Ba2ZrSnO6 (space group Fm-3m), ε_[111] = +1.5%, uniaxial by PET-OMAD-S (machine-learned potential) -> volume 14.4 Å³/atom
half-Heusler MgCuSb (space group F-43m), +1.5% biaxial strain in the (001) plane, other dimensions held by PBEsol (remark: without LO-TO splitting) -> highest zone-center phonon frequency 211 cm-1
CsSrF3 (space group Pm-3m) by HSE06@PBE -> calculated smallest direct gap 8.533 eV
LiSbS3 (space group R3c) by PBE -> elastic Debye temperature 317.5 K
Sc2GeSiO7 (space group Cm), +1.5% biaxial strain in the (001) plane by PBE -> calculated band gap 4.38 eV
H2S (space group P42nm) by PET-OMat-S+D3(BJ) (machine-learned potential) -> volume 13.8 Å³/atom; vs observed: H2S (P42): volume = 15.50 Å³/atom (diffraction)
HfSnSe4, 2D form, +2% uniaxial strain along the shortest lattice vector by optB86b-vdW -> density of states within about 0.2 eV of the Fermi level 0.210 states/eV per atom
Nb4WSi (space group P4/mcc) by r2SCAN (remark: doubtful: it includes the strain energy of another functional's geometry) -> formation energy -0.06 eV/atom
SrHf5 (space group P2/m) by PET-OMAD-S (machine-learned potential) -> formation energy 0.31 eV/atom
WMoN2 (space group P-3m1), +2% biaxial strain in the (11-20) plane by PBEsol -> volume 10.1 Å³/atom
antiperovskite Co3SnC, (001) biaxial strain, ε = -1.2% by WC -> net magnetic moment 0.28 μB/atom
Co2NiCu2Al5 (space group P4mm) by PBEsol -> density of states within about 0.2 eV of the Fermi level 0.372 states/eV per atom, spin polarisation near the Fermi level 11.95 %, largest spin moment on one atom 0.416 μB